PBEsol predicts that MgBe3S3Se in Pmm2 (on the lattice of CdBe3S3Se) has a shear modulus (Hill average) of 41.08 GPa, a Young's modulus (Hill average) of 103.8 GPa, a Poisson's ratio (Hill average) of 0.264, a longitudinal speed of sound in a polycrystal of 6.838 km/s and a transverse speed of sound in a polycrystal of 3.872 km/s.
r2SCAN gives Sn2MgBaO6 in R3 an energy of formation of -2.32 eV/atom.
Experimentally, Pd3Y (Pm-3m) has a volume of 16.83 Å³/atom (diffraction). r2SCAN gives AuCu3-type Pd3Y a volume of 17.2 Å³/atom.
Experimentally, Ga4SnS7 (Pc) has a = 7.269, b = 6.361, c = 12.408 Å (293 K, X-ray diffraction, on the paper's own axes) and a density of 3.757 g/cm³ (monoclinic, calculated from X-ray cell). r2SCAN gives Ga4SnS7 in Pc a lattice constant a of 7.308 Å, a lattice constant b of 6.414 Å, a lattice constant c of 12.51 Å, a density of 3.672 g/cm³, a mean distance to the nearest neighbour of 2.295 Å and a β of the conventional cell of 106.3 °.
r²SCAN+rVV10 gives CuSnO3 (copper(II) stannate) in R-3 a net moment of 0.20 μB/atom.
rVV10 gives Cr3W6Re2 in C2/m a density of states within about 0.4 eV of the Fermi level of 0.876 states/eV per atom.
PBEsol predicts that AlNbHf2 in Cmcm (-3% uniaxial strain parallel to [001]) has a density of states within about 0.2 eV of the Fermi level of 0.811 states/eV per atom, an energy relative to the unstrained cell of 8.561 meV/atom and a uniaxial stress, positive in tension of -4.814 GPa.
PBEsol+SOC predicts that EuGe3 in P6_3/mmc has a density of states within about 0.2 eV of the Fermi level of 0.635 states/eV per atom, a largest spin moment on one atom of 6.423 μB and a largest orbital moment on one atom, in size of 0.311 μB.
PBEsol predicts that In3AgAu3Sb2 in I-4m2 ((110)-plane biaxial strain: -2%) (remark: doubtful) has an energy relative to the unstrained cell of 3.743 meV/atom.
HISS gives AlIrTaLi in F-43m a calculated band gap of 1.33 eV.
r2SCAN gives Cu2ZnHfS4 in Pmn21 a volume of 19.7 Å³/atom.
r2SCAN gives Si2CGe in Cmm2 a longest distance from C to its first shell of neighbours of 2.066 Å.
PBEsol predicts that Ga2WOF5 in I4mm has a volume of 16.5 Å³/atom.
PBEsol gives Ni2Co4Fe in R3m ((0001)-plane biaxial strain: -1.5%) a lattice constant a of 2.413 Å, a lattice constant c of 42.66 Å, a density of 9.467 g/cm³, a mean distance to the nearest neighbour of 2.413 Å, a shortest distance from Ni to its first shell of neighbours of 2.413 Å and a longest distance from Ni to its first shell of neighbours of 2.466 Å.
MACE-MPA-0 (machine-learned potential) gives SrK2O2 in P-3m1 a bulk modulus of 13 GPa.
HSE06 gives Zr4FeIr3 in I4/mmm a density of states within about 0.2 eV of the Fermi level of 0.361 states/eV per atom, a spin polarisation near the Fermi level of 5.80 % and a largest spin moment on one atom of 2.609 μB.
PET-OMat-S (machine-learned potential) predicts that Mo2CoSi2 in C2/m has a bulk modulus of 220 GPa.
SevenNet-0 (machine-learned potential) predicts that Al3NiPd2Zr3 in P-62m (+1% uniaxial strain parallel to [11-20]) (remark: doubtful: it relaxed to a cell whose proportions differ from the given one's by over 8%) has a volume of 17.4 Å³/atom.
PBEsol predicts that Mn2VGe in P4/mmm (under biaxial strain of +2.4% in the (100) plane, other dimensions fixed) has a density of states within about 0.2 eV of the Fermi level of 0.739 states/eV per atom, a mean Fermi velocity of 2.208 10⁵ m/s, a spin polarisation near the Fermi level of -82.37 %, a largest spin moment on one atom of 0.781 μB, an energy relative to the unstrained cell of 20.93 meV/atom and a mean in-plane stress, positive in tension of 11.61 GPa.
r2SCAN predicts that MnGa4CuSe8 in R3m has a density of 5.656 g/cm³, a mean distance to the nearest neighbour of 2.460 Å, a lattice constant a of 7.544 Å, a lattice constant c of 18.39 Å and a mean distance from the Ga site to its first shell of neighbours of 2.573 Å.
HSE06 gives BiAu6Sc in P4/mmm a density of states within about 0.2 eV of the Fermi level of 0.326 states/eV per atom.
r2SCAN gives PuNaKCl6 in Cm ((001)-plane biaxial strain: +2%) a calculated band gap of 0.88 eV.
HSE06 gives Pb2SnTeO4Br2 in Amm2 ((100)-plane biaxial strain: +2.4%) a volume of 21.3 Å³/atom.
r2SCAN gives Pd5CrTe in P4/mmm (pressurized to 4 GPa) a net moment of 0.00 μB/atom.